Simulation summary

## clean Mo(110), band of the antisymmetric Mo-N stretch of NH bonded to three Mo (the higher in wavenumber of 2 such; one mode per cell) at the reacting site after the step NH2* → NH* + H* (earlier: NH2 is adsorbed alone), computational cell 1.1 nm² in area
r2SCAN+rVV10 results
remark: such values missed their lab check in r2SCAN+rVV10; the product may have lower forms
harmonic wavenumber: 429 cm⁻¹
harmonic wavenumber ν̃ of the deuterated analogue (D instead of H): 405 cm⁻¹

## amorphous multicomponent oxide with In, Ga and Zn cations in a mole ratio of 2:3:1, Ga atom (with a share of the trapped electrons; neighbours O at 1.87, 1.87 and 1.88 Å; nearest metal Ga at 2.44 Å; 1.56 Å from the defect) at an O vacancy (charge 0; the missing O was bonded to 2 Ga and 1 Zn; nearest metals Ga at 1.6 Å, Ga at 1.7 Å, Zn at 2.7 Å, Ga at 3.4 Å and Zn at 3.5 Å)
HSE06 ΔSCF on r2SCAN geometries results
remark: not checked against measurements; a learned potential made the glass
XPS chemical shift ΔEb of the Ga 2p level relative to its mean in the defect-free film: -0.25 eV

## β-Si₃N₄, Hf–O defect pair (Hf(Si)–O(N)), charge 0, spin 1/2, on the N site with 3 Si at a mean 1.73 Å, about Cs symmetry, nucleus: N with 3 Si at 1.73 to 1.75 Å, 3.21 Å from the atom with the most spin
r2SCAN on HSE06 geometries results
remark: this charge is never the stable one
CQ(¹⁴N): -2.10 MHz
net unpaired spin inside the atomic Voronoi polyhedron: 0.047 electrons

## AlN, Ge–H defect pair (Ge(Al)–Hᵢ), charge -1, spin 1/2, about Cs symmetry, nucleus: H with 1 Ge at 1.66 Å and 2 Al at 1.85 Å, part of the defect, 1.66 Å from the atom with the most spin
HSE results
remark: this charge is never the stable one
smallest-magnitude principal value of the ¹H hyperfine tensor: -0.57 MHz
intermediate-magnitude principal value of the ¹H hyperfine tensor: -0.71 MHz
largest-magnitude principal value of the ¹H hyperfine tensor: 7.02 MHz

## amorphous SiO2 of low density, reaction Si-O + H2 → Si-H + H-O of one molecule with one Si-O bond, at one 1.62 Å bond picked for a low transition state, with the attacked Si bonded to 4 O, and the leaving O to 2 Si at an angle of 129° to the bond
r2SCAN+rVV10 results
remark: the glass is a bond-switching model
ZPE correction to the energy of the unreacted molecule next to the bond (relative to the free gas and bare glass): 0.03 eV
ZPE(TS) − ZPE(free gas) − ZPE(empty glass): 0.12 eV
reaction-energy zero-point correction ΔZPE (free gas and pristine glass as reference): 0.25 eV

## aqueous conversion of [Ce(C2H4NO2)(H2O)6]²⁺ (dodecahedral, doublet, ligand bound by 1 O on N and 1 carbonyl O, protonated at amide N) to [Ce(C2H4NO2)(H2O)8]²⁺ (tricapped trigonal prismatic, doublet, ligand bound by 1 carbonyl O, protonated at amide N), balanced by liquid water; ligand, in any protonation state: acetohydroxamate
LC-ωPBE-D3(BJ)/SMD//B3LYP-D4 with no outer waters results
remark: not checked against measurements
standard Gibbs energy change at 25 °C: 33.5 kJ mol⁻¹

## C14 YOs₂ (P6₃/mmc)
r2SCAN with spin–orbit coupling results
remark: not checked against measurements; the phonons aren't converged; the lattice has imaginary phonons at 295 K in one or more functionals
λ: 1.25
transport e-ph coupling strength in the a direction, λtr,a: 1.21
transport electron-phonon coupling constant λtr along c: 1.21
Allen-Dynes logarithmic average phonon frequency: 11.1 meV
experiment: electron–phonon coupling constant = 0.63 (hexagonal Laves C14, MgZn2-type, by McMillan's formula, heat capacity with McMillan inversion)

## Mg₃CdTe₄ (P4̄3m), Ru replacing Mg, alloy with an ordered atomic arrangement
r2SCAN+rVV10 with HSE06 band edges results
remark: spin-orbit coupling matters here, and is left out; less sure for a partly filled d or f shell; the host's gap may be too narrow
(+1/+2) charge transition level above the VBM: 0.51 eV
(+1/+2) charge transition level below the CBM: 2.24 eV
(0/+1) charge transition level above the VBM: 0.98 eV
(0/+1) charge transition level below the CBM: 1.77 eV
(-1/0) charge transition level above the VBM: 1.80 eV
(-1/0) charge transition level below the CBM: 0.95 eV